Simulation summary

| Compound | Space group | System | Functional | Remark | Calculated bandgap energy [eV] | experiment |
|---|---|---|---|---|---|---|
| tetragonal potassium hexabromostannate | - | +2.4% (001) biaxial strain | PBE0@PBE | - | 3.29 | - |
| ZnHgCl4 | - | two-dimensional (2D) nanosheet | HSE06@PBE | - | 4.02 | - |
| HgPbS2 | P-4m2 | - | LDA | - | 0.35 | - |
| Zr2SiPb | Pmn2_1 | - | PBEsol | - | 0.00 | - |
| Pb2WMoO8 | I-4 | +3% biaxial strain in the (100) plane, other dimensions held | optB88-vdW | - | 3.08 | - |
| AuCu2Sn3 | Cm | +1.5% biaxial strain in the (001) plane | r2SCAN | - | 0.00 | - |
| Tl6Sb5Bi | P-4m2 | -3% uniaxial strain along [100], other dimensions held | PBE | - | 0.00 | - |
| tungsten(VI) oxide | Pm-3m | under biaxial strain of +1% in the (001) plane, other dimensions fixed | PBEsol | - | 0.48 | unstrained WO3 (phase not stated): band gap 2.8 eV (orthorhombic) |
| AlB3N4 | P-6m2 | - | HSE06 | - | 3.85 | - |
| hcp niobium | P6_3/mmc | - | PBE | - | 0.00 | Nb (Im-3m): band gap 0 eV (a metal, no gap) |
| TiSiN2O | Cc | -1.2% (001) biaxial strain | LDA | - | 2.59 | - |
| YAlO3 | R-3c | - | LDA | - | 5.07 | - |
| Ge3Si3N8 | P-6 | -3% (0001) biaxial strain | HSE06@PBE | - | 4.86 | - |
| Cu2SiO4 | I-42m | - | r2SCAN | not the ground state | 0.47 | - |
| titanium dioxide-II | Pbcn | - | rev-vdW-DF2 | - | 2.55 | TiO2 (Pbcn): band gap 3.18 eV (powder, nanostructure, valence-loss EELS and UV-VIS diffuse reflectance) |
| SiO2 | I41/amd | -0.8% uniaxial strain along [100] | HSE06@PBE | - | 7.90 | unstrained SiO2 (phase not stated): band gap 9.0 eV (300 K) |